* CsCl-type MgPd: WC (remark: doubtful: the k-mesh, or the interpolation on it, may be too coarse) density of electronic states g(E) within roughly 0.2 eV on either side of the Fermi level 0.437 states/eV per atom, average Fermi velocity 8.200 10⁵ m/s
* Hf2 N3 V1 (P-3m1): rev-vdW-DF2 (remark: doubtful) density of electronic states g(E) within roughly 0.2 eV on either side of the Fermi level 0.470 states/eV per atom
* L12 Pt3Sn (Pm-3m), at 2 GPa: GGA-PBE density of electronic states g(E) within roughly 0.2 eV on either side of the Fermi level 0.298 states/eV per atom, average Fermi velocity 2.994 10⁵ m/s
* β-cobalt monoaluminide: WC density of electronic states g(E) within roughly 0.2 eV on either side of the Fermi level 0.420 states/eV per atom, average Fermi velocity 3.201 10⁵ m/s, intraband plasma frequency ωp (isotropic average) 4.024 eV, mean ρ0 × λ over crystal directions 17.16 10⁻¹⁶ Ω m²
* hexagonal close-packed lutecium, pressure: 8 GPa: GGA-PBE density of electronic states g(E) within roughly 0.2 eV on either side of the Fermi level 1.547 states/eV per atom
* B2 WMo: AM05 density of electronic states g(E) within roughly 0.2 eV on either side of the Fermi level 0.519 states/eV per atom, average Fermi velocity 6.407 10⁵ m/s
* Cd1 Mg2 (Fm-3m), at the lattice parameters of Mg2Sn: PW91 density of electronic states g(E) within roughly 0.2 eV on either side of the Fermi level 0.501 states/eV per atom, average Fermi velocity 9.272 10⁵ m/s
* Pd (palladium) (Fm-3m), under biaxial strain of +2.25% in the (001) plane: WC density of electronic states g(E) within roughly 0.2 eV on either side of the Fermi level 2.105 states/eV per atom, average Fermi velocity 2.989 10⁵ m/s, intraband plasma frequency ωp (isotropic average) 7.386 eV, ωp (basal plane) 7.402 eV, c-axis unscreened plasma energy 7.356 eV, mean ρ0 × λ over crystal directions 4.150 10⁻¹⁶ Ω m² [experiment: unstrained Pd (Fm-3m): plasma energy 5.67 eV (from infrared Drude fit, optical), plasma energy 5.46 eV (Drude fit by eye to infrared optical constants)]
* CaF2-type PtGa2, shear strain of +3.38% between the [110] and [001] directions: r²SCAN density of electronic states g(E) within roughly 0.2 eV on either side of the Fermi level 0.359 states/eV per atom, average Fermi velocity 11.07 10⁵ m/s, intraband plasma frequency ωp (isotropic average) 8.481 eV, mean ρ0 × λ over crystal directions 8.126 10⁻¹⁶ Ω m², strain energy per atom 2.050 meV per atom, shear stress τ 1.042 GPa
* alpha-diplatinum silicide, pressure: 5 GPa: GGA-PBEsol density of electronic states g(E) within roughly 0.2 eV on either side of the Fermi level 0.250 states/eV per atom, average Fermi velocity 10.43 10⁵ m/s, Voigt–Reuss–Hill shear modulus 72.96 GPa, Young's modulus E in the Hill approximation 199.8 GPa, second-order elastic constant C11 344.3 GPa, second-order elastic constant C12 240.1 GPa
* Al1 N1 Ti2 (P6_3/mmc), under biaxial strain of -1% in the (0001) plane: GGA-PBEsol density of electronic states g(E) within roughly 0.2 eV on either side of the Fermi level 0.455 states/eV per atom, strain energy per atom 2.920 meV per atom, average in-plane stress (tensile positive) -3.615 GPa
* TaNbN2 (P-6m2), on the lattice of TaNbC2: vdW-DF-C09 (remark: doubtful) density of electronic states g(E) within roughly 0.2 eV on either side of the Fermi level 0.090 states/eV per atom